DFT results

Compound, Space group, Case, experimental value, Functional, Remark, Result
Pd5Pt3Si4, I-42m, -, -, HISS, -, calculated VBM–CBM gap 0.00 eV
NbO, Pm-3m, +0.5% uniaxial strain along [111], unstrained NbO (Pm-3m): volume = 12.44 Å³/atom (diffraction), DFT-PBEsol, -, cell volume per atom 12.3 Å3/atom
CdMg3Se3Te, R3m, -, -, SevenNet-l3i5 (machine-learned potential), -, K0 41 GPa
Sr2AuP, Fm-3m, -, -, LDA (VWN), -, calculated VBM–CBM gap 0.50 eV
Hf2ZrMoSe8, C2/m, -, -, r2SCAN+rVV10, not the ground state, formation energy from the elements -1.25 eV/atom
CaAlSiN3, P2_1, -, -, PET-MAD-S 1.6 (machine-learned potential), -, modulus of rigidity (Hill average) 102.1 GPa; Hill-averaged Young's modulus 255.6 GPa; isotropic Poisson ratio (VRH) 0.252; aggregate compressional wave velocity VP 9.746 km s⁻¹; S-wave velocity of the polycrystalline material 5.612 km s⁻¹; θD from elastic constants 817.0 K
LaGe, Pnma, -, "band gap = 0 eV (metallic, no gap)", HISS, -, calculated VBM–CBM gap 0.00 eV
rutile SnO2, -, -, volume = 11.97 Å³/atom (diffraction), DFT-PBEsol, -, cell volume per atom 12.2 Å3/atom
La3H3I2ClBr3, Cm, -, -, r2SCAN+D3(BJ), -, "⟨dNN⟩ (La site, 3-fold coordination) 2.381 angstrom"
ZrAg2In4, P4/mmm, -, -, optB88-vdW, -, density of electronic states g(E) within roughly 0.2 eV on either side of the Fermi level 0.328 states/eV per atom
Cs2CdCl3I, I4mm, at the lattice parameters of Cs2PbCl3I, -, DFT (r2SCAN), -, "⟨dNN⟩ 2.972 angstrom; ⟨dNN⟩ (Cd site, 5-fold coordination) 2.770 angstrom"
CuAuSn, I4mm, -, -, SevenNet-0 (machine-learned potential), without LO-TO splitting, ω_max(Γ) 157 1/cm
In2GaSb3, I-4m2, -, -, DFT-PBEsol, without LO-TO splitting, ω_max(Γ) 201 1/cm
TaWMo4, Cmmm, -, -, DFT-PBEsol, -, wavenumber of the lowest-lying optical phonon at the Brillouin zone centre (negative if imaginary) 145.7 1/cm
La2YAlO6, R-3, -, -, DFT (r2SCAN), -, calculated lowest direct bandgap 4.797 eV
NbV3Ni8, Immm, +0.5% biaxial strain in the (001) plane, -, hybrid DFT (HSE06), -, calculated VBM–CBM gap 0.00 eV
WZnAl2, I-4m2, at 5 GPa, -, MS2, -, density of electronic states g(E) within roughly 0.2 eV on either side of the Fermi level 0.131 states/eV per atom
MgPb2Se3, P-3m1, -, -, rMS-RPBEl, doubtful: it includes the strain energy of another functional's geometry, formation energy from the elements -0.68 eV/atom
CoNiGeSi, Pmn2_1, -, -, DFT-PBEsol, without LO-TO splitting, ω_max(Γ) 403 1/cm
IrPt3, P4/mmm, -, -, DFT-PBEsol, doubtful, density of electronic states g(E) within roughly 0.2 eV on either side of the Fermi level 1.558 states/eV per atom
tetragonal SiS2, -, "(001) biaxial strain, ε = -1.6%", "unstrained SiS2 (bulk chain structure of edge-sharing tetrahedra, Ibam): highest zone-centre phonon = 630 cm⁻¹ (Raman)", DFT (r2SCAN), without LO-TO splitting, ω_max(Γ) 546 1/cm
Cu4BP, P4/mmm, -, -, DFT-PBEsol, -, resistivity ρ at 300 K 8.0 micro-ohm cm
Ag, -, "+1.5% (110) biaxial strain, out-of-plane dimension fixed", unstrained Ag (Fm-3m): electron–phonon coupling constant = 0.13 (recommended thermodynamic lambda), DFT (r2SCAN), -, electron-phonon mass enhancement parameter λ 0.162; electron mean free path at 300 K 43.23 nm
InGeGaTe3, I4mm, -, -, DFT (r2SCAN), -, lattice parameter a 4.206 angstrom; lattice parameter c 19.12 angstrom; crystal density 6.285 g/cc; ⟨dNN⟩ 2.869 angstrom; minimum first-shell distance around Ge 2.753 angstrom; maximum distance from Ge to its first-shell neighbors 2.981 angstrom